Calculated properties

KTiO(AsO4) in Pna21 was studied in revPBE+D3, where its ε_s equals 28.0. Measurements on KTiO(AsO4) (Pna21) find a static permittivity of 18. yttrium gallium garnet (Y3Ga5O12) was studied in vdW-DF2, where its cell length a equals 12.614 Å. Experiment gives it a = 12.27 Å (garnet). HoCoO3 in Pnma (using the r2SCAN+U-optimized structure) was studied in LAK (remark: 4f levels left out), where its calculated minimum direct energy gap equals 1.52 eV. Nb2AlC MAX phase in P63/mmc was studied in DFT (r2SCAN), where its cell length a equals 3.104 Å and its cell length c equals 13.954 Å. When Nb2AlC (P63/mmc) is measured, a = 3.106 Å (powder, X-ray diffraction). Within vdW-DF3-opt2, DyVO4 in I41/amd is found to have a rigidity modulus μ of the isotropic aggregate of 52.0 GPa, a Young's modulus of a randomly oriented polycrystal of 139 GPa, an isotropic Poisson's ratio of 0.335, a c11 of 259 GPa, a c12 of 50.5 GPa and a c13 of 86.3 GPa. Experiment gives it a C11 of 242 GPa (tetragonal I4_1/amd, 298 K, Brillouin scattering) and a C12 of 50 GPa. Within HSEsol, natalyite (NaVSi2O6) (remark: in its own antiferromagnetic order) is found to have a net magnetic moment μ of 0.00 μB/atom. Cs2KMnF6 in Fm-3m was studied in DFT (r2SCAN), where its calculated E_g equals 1.20 eV. Within DFT-PBEsol, CsCdAuS2 in Cmme is found to have a calculated E_g of 2.10 eV. In experiments on CsCdAuS2 (orthorhombic), the band gap is 3.06 eV. PdTe2 in P-3m1 was studied in DFT-PBE, where its cell volume per atom equals 25.3 Å³/atom. Experiment gives PdTe2 (P-3m1) a volume of 23.90 Å³/atom (113 K, diffraction). Within vdW-DF-cx, spinel ZnGa2O4 in Fd-3m is found to have a cell length a of 8.366 Å. When ZnGa2O4 (Fd-3m) is measured, a = 8.323 Å (spinel). Within vdW-DF2, Sm2O3 in C2/m is found to have a ΔE_f of -3.75 eV/atom. When it is measured, the formation enthalpy is -433.9 kcal/mol, or -3.763 eV/atom (monoclinic, 298.15 K). Within optB86b-vdW, rhombohedral BiFeO3 in R3c is found to have an incompressibility of 115 GPa. Measurements on it find a bulk modulus of 100 GPa (powder, synchrotron XRD in a diamond anvil cell at room temperature). Within B3LYP, cotunnite-type SnCl2 in Pnma (remark: it relaxed far from the starting structure) is found to have a cell volume per atom of 35.4 Å³/atom. Experimentally, it has a volume of 26.49 Å³/atom (diffraction). Within DFT (r2SCAN), BeAl2O4 in Pnma is found to have an incompressibility of 237 GPa. Experimentally, it has a bulk modulus of 242 GPa (olivine, single crystal, 300 K, isothermal, K' fixed at 4, natural sample, high-pressure X-ray diffraction). Within optB88-vdW, Ti2GeC MAX phase in P63/mmc is found to have an incompressibility of 157 GPa. When it is measured, the bulk modulus is 211 GPa (298 K, compression). Within hybrid DFT (HSE06), rock-salt TiN in Fm-3m is found to have a cell length a of 4.207 Å. Experimentally, it has a = 4.234 Å (rock salt (B1), powder, X-ray diffraction). Within hybrid DFT (HSE06), bismuthinite (Bi2S3) in Pnma is found to have a cell length a of 11.729 Å, a b-axis length of 3.978 Å and a cell length c of 11.175 Å. When Bi2S3 (Pnma) is measured, a = 11.322 Å (powder X-ray diffraction, on the paper's own axes). BaV2O6·H2O in P212121 was studied in DFT (LDA), where its c33 equals 37.7 GPa, its c44 equals 15.9 GPa and its c66 equals 27.3 GPa. Within revPBE, KAg11V4O16 in Pbca is found to have a cell length a of 10.502 Å, a b-axis length of 18.124 Å and a cell length c of 10.919 Å. Within rVV10, demicheleite-(Cl) (BiSCl) is found to have a cell length a of 7.855 Å, a b-axis length of 4.053 Å and a cell length c of 9.943 Å. As measured, it has a = 7.75, b = 3.994, c = 9.976 Å (powder X-ray diffraction, on the paper's own axes). hcp Ru in P63/mmc was studied in optB88-vdW, where its c33 equals 632 GPa, its c44 equals 181 GPa and its c66 equals 188 GPa. Experimentally, it has a C33 of 624.2 GPa (hcp, single crystal, 298 K), a C44 of 189.2 GPa (hexagonal, single crystal, 293 K, ultrasonic) and a C66 of 187.5 GPa (hcp, 300 K). Within rev-vdW-DF2, NaLuS2 in R-3m is found to have a ΔE_f of -1.92 eV/atom. corundum-type Co4Nb2O9 was studied in HSE06+D3 (remark: D3 may have made this false), where its cell volume per atom equals 10.6 Å³/atom. As measured, it has a volume of 10.96 Å³/atom (diffraction). hexagonal La2O2S in P-3m1 was studied in HSEsol, where its calculated minimum direct energy gap equals 4.33 eV.